Computed values

Ga3Sc2AlN6 (P31m) was studied in PBEsol, where its cell volume per atom equals 12.1 Å³ per atom. Within MACE-MPA-0 (machine-learned potential), Br2CaCl2Sr (No. 160) is found to have a cell volume per atom of 29.9 Å³ per atom. Cd4S2SeTe (No. 121) was studied in LDA, where its cell volume per atom equals 27.0 Å³ per atom. potassium tetrabromopalladate (K2PdBr4) (No. 123) was studied in PBEsol, where its cell volume per atom equals 33.1 Å³ per atom. Measurements on it find a volume of 33.79 Å³/atom (diffraction). Within PBEsol, ordered PbS0.8Se0.2 (No. 166) is found to have a cell volume per atom of 26.2 Å³ per atom. Ga2ScSi2Ta (No. 5) was studied in PBE, where its cell volume per atom equals 16.6 Å³ per atom. Within PET-OMat-S (machine-learned potential), half-Heusler CoSnV (No. 216) is found to have a cell volume per atom of 16.3 Å³ per atom. auricupride (AuCu3) was studied in PBEsol, where its cell volume per atom equals 12.8 Å³ per atom. In the lab, AuCu3 (Pm-3m) shows a volume of 13.08 Å³/atom (diffraction).